Computed values

With HSE06, we obtain for Sc<sub>Al</sub> (site 1 of 2) in D022 VAl<sub>3</sub> (sublattice concentration 1/27) (remark: doubtful: the average over energy may be far from the value at the Fermi level itself, and can even change the other way) a density of states within about 0.4 eV of the Fermi level of 0.189 states/eV per atom.
Calculations on the lead tin sulfide Pb<sub>3</sub>SnS<sub>4</sub> [P2<sub>1</sub>/m] with r²SCAN yield a computed smallest direct gap of 0.844 eV.
With r²SCAN, we obtain for the (001) facet of gold tin antimonide AuSnSb [Pbca] (6.6-Å-thick slab) a mean distance to the nearest neighbour of 2.660 Å, a distance between the film's outermost nuclei of 4.115 Å and a shortest distance between two atoms of 2.651 Å.
Calculations on neutral B<sub>i</sub> in titanium indium nitride Ti<sub>2</sub>InN [R3m] (calculated in a cell of 28 atoms) with r2SCAN+SOC yield a density of states within about 0.4 eV of the Fermi level of 0.495 states/eV per atom.
Calculations on As substituting for O (site 1 of 2) in Al2O3 [Pbcn] (1 in 24) with r2SCAN+D3(BJ) yield a net spin moment of the cell of 1 μB and a largest spin moment on one atom of 0.310 μB.
Calculations on Au<sub>Pd</sub> (4-fold site) in yttrium palladium zinc silicide Y<sub>2</sub>Pd<sub>3</sub>ZnSi<sub>4</sub> [P-4m2] (sublattice concentration 1/12) with HSE06 yield a density of states within about 0.4 eV of the Fermi level of 0.265 states/eV per atom.
With mBEEF, we obtain for Ti substituting for Sc in SrScSb [P4/nmm] (1 in 8) a density of states within about 0.4 eV of the Fermi level of 0.683 states/eV per atom, a spin polarisation near the Fermi level of 14.60 %, a net spin moment of the cell of 1.03 μB and a largest spin moment on one atom of 1.609 μB.
Calculations on a neutral Au interstitial in Sc5Rh2Au [Fmmm] (32-atom cell) with r2SCAN-L yield a density of states within about 0.4 eV of the Fermi level of 0.891 states/eV per atom.
With GGA-PBEsol, we obtain for neutral V<sub>S</sub> (next to 1 Nb and 2 Sn) in a sheet of niobium tin sulfide NbSn<sub>2</sub>S<sub>6</sub> (calculated in a cell of 27 atoms) a density of states within about 0.4 eV of the Fermi level of 0.265 states/eV per atom.
Calculations on a (10-10) thin film of C1 O2 Zr6 (ca. 15 Å thick, in the ordered crystal's own setting, outermost O sites occupied by Se) with GGA-PBEsol yield a work function of 3.74 eV.
With PET-OMAD-S (machine-learned potential), we obtain for neutral V<sub>Co</sub> in cobalt silicide CoSi<sub>4</sub> [P3<sub>1</sub>21] (supercell size: 30 atoms, chemical potential limit: Si-rich) a defect formation energy of 1.95 eV.
With LDA, we obtain for Fe<sub>Ag</sub> in silver aluminum sulfide AgAlS<sub>2</sub> [P3m1] (sublattice concentration 1/9) a net spin moment of the cell of 3 μB and a largest spin moment on one atom of 2.973 μB.
With HISS, we obtain for the (110) surface of MnO2 [I4/m] (13.7 Å film) (remark: not the ground state) an electron affinity of 6.95 eV. Measurements on MnO2 (β, P42/mnm) find an electron affinity of 5.29 eV (pyrolytic, n-type, high vacuum after heat treatment).
With GGA-PBEsol, we obtain for neutral V<sub>Ga</sub> (site 1 of 6) in As4 Ga6 P1 Sb1 [Cm] (calculated in a cell of 36 atoms) a computed gap between filled and empty levels of 0.000 eV.
Calculations on neutral P<sub>i</sub> in Al2 Ga1 N2 P1 [P3m1] (24-atom simulation cell, with respect to the elemental phases) with LDA (remark: doubtful: it includes the strain energy of another functional's geometry) yield a defect formation energy of 3.33 eV.
Calculations on Y<sub>Nb</sub> (6-fold site) in niobium boride Nb<sub>3</sub>B<sub>2</sub> [P4/mbm] (sublattice concentration 1/18) with HSE06 yield a density of states within about 0.4 eV of the Fermi level of 0.292 states/eV per atom.
With B3PW91, we obtain for Rh substituting for Sr in rock-salt SrO [Fm-3m] (1 in 27) (remark: doubtful: a missing or small moment may come from starting with too little spin, or none) a net spin moment of the cell of 1 μB and a largest spin moment on one atom of 0.840 μB.
With rVV10, we obtain for Br1 Co1 Te1 [R3m] a shear modulus (Hill average) of 17.06 GPa, a Young's modulus (Hill average) of 44.13 GPa, an elastic constant C11 of 99.72 GPa, an elastic constant C12 of 34.69 GPa, an elastic constant C13 of 14.33 GPa and an elastic constant C33 of 37.96 GPa.
With vdW-DF3-opt1, we obtain for Cl1 F3 Pd1 Rb2 (110) [Amm2] (8.9-Å-thick slab) (remark: doubtful: it includes the strain energy of another functional's geometry) a surface energy of 0.33 J/m².
With r²SCAN, we obtain for As2 Ga3 Sb1 (10-10) [P31m] (18.5-Å-thick slab) an ionization potential of 4.83 eV.
Calculations on F7 H1 O2 V4 [P1] with r²SCAN yield a volume of 11.5 Å³ per atom.
Calculations on B substituting for S in Pd3AgS4 [P42/m] (1 in 16) with GGA-PBEsol yield a substitution energy of 2.43 eV.
With SCAN+rVV10, we obtain for neutral H<sub>i</sub> in ordered In<sub>0.75</sub>Ga<sub>0.25</sub>N [I-42m] (32-atom simulation cell, with respect to the elemental phases) (remark: doubtful: it includes the strain energy of another functional's geometry) a defect formation energy of 1.08 eV.
Calculations on the Ta-Ir-Co compound TaIrCo [P6<sub>3</sub>/mmc] with MACE-MPA-0 (machine-learned potential) yield an energy of formation of -0.49 eV per atom.
Calculations on Ni<sub>Co</sub> in cobalt silicide Co<sub>3</sub>Si [P6<sub>3</sub>/mmc] (sublattice concentration 1/18) with HSE06 (remark: doubtful: the cell isn't fully relaxed) yield a density of states within about 0.4 eV of the Fermi level of 0.470 states/eV per atom.
With r²SCAN, we obtain for neutral Br<sub>I</sub> in ordered AgBr<sub>0.75</sub>I<sub>0.25</sub> [I-42m] (calculated in a cell of 32 atoms) a computed widest gap near the Fermi level of 1.544 eV and a computed gap between filled and empty levels of 1.544 eV. Experiment gives undoped AgBr0.75I0.25 (alloy, Fm-3m) a band gap of 2.45 eV (4.2 K, analysis of the indirect optical absorption edge).
With rev-vdW-DF2, we obtain for neutral In<sub>i</sub> in ordered In<sub>2.5</sub>Ga<sub>0.5</sub>S<sub>4</sub> [I-4] (calculated in a cell of 28 atoms) a density of states within about 0.4 eV of the Fermi level of 0.248 states/eV per atom.
With PET-MAD-S 1.6 (machine-learned potential), we obtain for the La-Au-Sn compound La<sub>5</sub>AuSn<sub>2</sub> [Pbam] an energy of formation of -0.79 eV per atom.
With GGA-PBEsol, we obtain for La2 Mn2 O3 Se2 (100) [I4/mmm] (8.1-Å-thick slab) (remark: not the ground state) a surface energy of 0.83 J/m².
Calculations on post-titanite CaGe<sub>2</sub>O<sub>5</sub> with rigid-ion Morse (force field) yield a volume of 11.0 Å³ per atom. In the lab, CaGe2O5 (P1) shows a volume of 11.28 Å³/atom (diffraction).
With HSE06, we obtain for Al2 As1 In1 Sb2 (010) [Imm2] (12.9-Å-thick slab) a surface energy of 0.60 J/m².
Calculations on ordered Hf<sub>0.25</sub>Zr<sub>0.75</sub>S<sub>2</sub> [P2/m] with HSE03 (remark: doubtful) yield a mean electron mass of 0.65 electron masses.